First-principles data

In experiments on IrGa (Pm-3m), the volume is 13.55 Å³/atom (diffraction). the Ir-Ga compound IrGa (Pnma, no. 62) was studied in HISS, where its volume equals 14.6 Å³ per atom.

Experimentally, WB (I41/amd) has a volume of 10.27 Å³/atom (diffraction). Within DFT (LDA), beta-WB (Cmcm) is found to have a volume of 10.1 Å³ per atom.

In experiments on SnSe2 (P-3m1) at ambient pressure, the volume is 25.64 Å³/atom (diffraction). Within rVV10, the tin selenide SnSe₂ (R-3m, no. 166) (at 1.5 GPa) is found to have a volume of 26.4 Å³ per atom.

the Ta-Nb-Ru compound TaNbRu₃ (Cmcm, no. 63) was studied in DFT (LDA), where its volume equals 15.1 Å³ per atom.

ordered Sc₀.₂₅Ga₀.₂₅Al₀.₅N (Cmmm, no. 65) (at 16 GPa) was studied in DFT-r2SCAN, where its volume equals 8.9 Å³ per atom.

Within DFT-HSE06, the Ba-Ir-Cu compound BaIr₂Cu (R3m, no. 160) is found to have a volume of 22.5 Å³ per atom.

L12 ScAl3 (Pm-3m) was studied in DFT-r2SCAN, where its volume equals 17.1 Å³ per atom.

chalcopyrite ZnSnP₂ (I-42d, no. 122) (+2.4% biaxial strain in the (100) plane) was studied in PET-OMat-S+D3(BJ) (machine-learned potential), where its volume equals 22.8 Å³ per atom.